NaScMnH₇ (P1) | GGA-PBE | volume: 8.2 Å³ per atom
K2PdTe2 (Immm) | optB86b-vdW | volume: 32.0 Å³ per atom
K6Ni5F24 (R-3m) | r2SCAN+U | volume: 13.9 Å³ per atom
Zr₂CoP (P2₁/m) | r²SCAN | volume: 16.6 Å³ per atom
Na2La2O2Br5 (C2/m) | r²SCAN | volume: 25.2 Å³ per atom
Zr2ON2 (Fddd) | r²SCAN | volume: 14.0 Å³ per atom
GaCrS₃ (C2/m) | GGA-PBE | volume: 19.0 Å³ per atom
LiOs7Pd2 (P-6m2) | GGA-PBE | volume: 14.4 Å³ per atom
LuAsO₃ (R3c) | HSE06 | volume: 13.4 Å³ per atom
Rb₂KCoF₆ (Fm-3m), no spin | r2SCAN+U | volume: 16.3 Å³ per atom
La₃Pt₂Si₆ (P-4m2) | r²SCAN | volume: 20.2 Å³ per atom
LaPmO₃ (Cm) | r²SCAN | volume: 16.0 Å³ per atom
(CNCl)(CCl₄) (P2₁/m) | r2SCAN+rVV10 | volume: 22.7 Å³ per atom
Cs2CeI6 (P4/mnc), no spin | GGA-PBE | volume: 51.3 Å³ per atom
Mg2Ti3NbSn2 (Pmm2) | r²SCAN | volume: 18.9 Å³ per atom
Zn₂VO(PO₄)₂ (I4cm) | r2SCAN+U | volume: 12.9 Å³ per atom [experiment: volume 12.85 Å³/atom (293 K, diffraction)]
Fe₃BN₃ (P4mm) | r²SCAN | volume: 9.8 Å³ per atom
barium lutetium tantalate (Fm-3m) | GGA-PBE | volume: 15.1 Å³ per atom
potassium niobium oxide (Amm2) | GGA-PBE | volume: 13.5 Å³ per atom [experiment: volume 12.94 Å³/atom (diffraction)]
Ca₆MgTl₂ (Immm) | r²SCAN | volume: 35.3 Å³ per atom
Rb₂LiNiF₆ (C2/m) | r2SCAN+U | volume: 15.6 Å³ per atom
BeSiN2 (P-4m2) | r²SCAN | volume: 8.3 Å³ per atom [experiment: BeSiN2 (Pna21): volume 8.36 Å³/atom (diffraction)]
spinel tricobalt tetroxide | r²SCAN | volume: 9.3 Å³ per atom [experiment: volume 9.43 Å³/atom (301 K, diffraction)]
CsCuHg₂Se₃ (Ama2) | r2SCAN+rVV10 | volume: 28.4 Å³ per atom